{"formula": "Ba2ErPO6", "sg": "Fm-3m", "xc": "OFR2", "net spin moment [μB/atom]": 0.3}
{"formula": "TiW", "sg": "#129", "xc": "r2SCAN", "remark": "without LO-TO splitting", "ω_max(Γ) [1/cm]": 272}
{"formula": "SbTeS", "sg": "#12", "xc": "PBEsol", "mean atomic volume [Å³/atom]": 30}
{"formula": "Cr2Ni", "sg": "#227", "case": "using the Cr2Ir cell parameters", "xc": "PBEsol", "⟨dNN⟩ [Å]": 2.469, "average nearest-neighbor distance at the 16-coordinate Ni site [Å]": 2.768}
{"formula": "NiAs-type barium oxide", "sg": "#194", "case": "-2% biaxial strain parallel to (10-10)", "xc": "r2SCAN", "mean atomic volume [Å³/atom]": 20}
{"formula": "TaWCr2", "sg": "#225", "xc": "PBEsol", "bulk modulus B [GPa]": 272}
{"formula": "ordered Ga0.75Al0.25P", "sg": "#25", "xc": "PBEsol", "frequency of the lowest Γ-point optical mode (negative values denote imaginary frequencies) [1/cm]": 90.79, "κl,avg (300 K) [W/m-K]": 46.66, "average lattice thermal conductivity of the isotopically pure crystal at room temperature [W/m-K]": 47.99}
{"formula": "SnSb2Te4", "sg": "#166", "case": "-2.4% biaxial strain parallel to (0001)", "xc": "BEEF-vdW", "mean atomic volume [Å³/atom]": 34, "experiment": "unstrained SnSb2Te4 (R-3m): volume = 31.94 Å³/atom (diffraction)"}
{"formula": "ordered Mg0.25Cd0.25Hg0.5Te", "sg": "#6", "xc": "r2SCAN", "remark": "without LO-TO splitting", "ω_max(Γ) [1/cm]": 242}
{"formula": "rocksalt zirconium nitride", "case": "-0.8% biaxial strain parallel to (110)", "xc": "PET-MAD-S 1.6 (machine-learned potential)", "E_strain [meV atom⁻¹]": 2.003, "mean in-plane stress σ∥ (positive = tensile) [GPa]": -3.364}
{"formula": "CaMg5Se6", "sg": "#12", "case": "+1% biaxial strain parallel to (100)", "xc": "r2SCAN", "frequency of the lowest Γ-point optical mode (negative values denote imaginary frequencies) [1/cm]": 89.21, "average high-frequency dielectric constant": 5.690, "static refractive index n(0) averaged over directions": 2.385}
{"formula": "CaSnN2", "sg": "#122", "xc": "r2SCAN", "mean atomic volume [Å³/atom]": 16}
{"formula": "manganese hexafluorozirconate (MnZrF6)", "sg": "#148", "xc": "r²SCAN+rVV10", "remark": "doubtful", "electron effective mass m* [m_0]": 1.94}
{"formula": "ordered Cd0.25Zn0.75S0.75Te0.25", "sg": "#156", "xc": "PET-MAD-S 1.6 (machine-learned potential)", "bulk modulus B [GPa]": 61}
{"formula": "litharge (lead(II) oxide)", "case": "[100] axis strained by +1.6%, remaining dimensions unchanged", "xc": "r²SCAN+rVV10", "frequency of the lowest Γ-point optical mode (negative values denote imaginary frequencies) [1/cm]": 84.65}
{"formula": "Ti2Mo2Cu", "sg": "#139", "xc": "PBEsol", "mean atomic volume [Å³/atom]": 15}
{"formula": "ordered CuAl0.5In0.5Se0.5S0.5Te", "sg": "#1", "xc": "HSE06", "electron effective mass m* [m_0]": 0.16}
{"formula": "As2SSe2", "sg": "#166", "case": "-1.5% biaxial strain parallel to (0001)", "xc": "B1WC", "calculated bandgap energy [eV]": 1.1, "experiment": "unstrained As2SSe2 (amorphous): optical gap = 1.62 eV (298 K, glass; edge at 15% transmission, 0.178 cm thick (absorption about 8 cm-1), optical transmission)"}
{"formula": "ScInS3", "sg": "#11", "case": "+1.5% [010] uniaxial strain", "xc": "r²SCAN+D3(BJ)", "E_strain [meV atom⁻¹]": 1.255, "uniaxial tensile stress (negative in compression) [GPa]": 1.102}
{"formula": "ordered La3P2Te0.5Se0.5", "sg": "#12", "xc": "HSE06", "polycrystalline longitudinal sound velocity [km s⁻¹]": 4.876, "transverse wave speed cT in a polycrystalline solid [km s⁻¹]": 2.830, "Debye temperature derived from elastic moduli [K]": 305.8}
{"formula": "Sr3Ca2Bi2O2", "sg": "P-4m2", "xc": "MACE-MPA-0 (machine-learned potential)", "formation energy per atom [eV atom⁻¹]": -1.8}
{"formula": "LiRhS2", "sg": "#166", "xc": "SCAN", "remark": "doubtful: it includes the strain energy of another functional's geometry", "formation energy per atom [eV atom⁻¹]": -1.0}
{"formula": "GeO2", "sg": "I-4", "xc": "r2SCAN", "frequency of the lowest Γ-point optical mode (negative values denote imaginary frequencies) [1/cm]": 15.15}
{"formula": "pyrite-type SiN2", "xc": "r²SCAN+D3(BJ)", "calculated smallest direct gap [eV]": 6.394}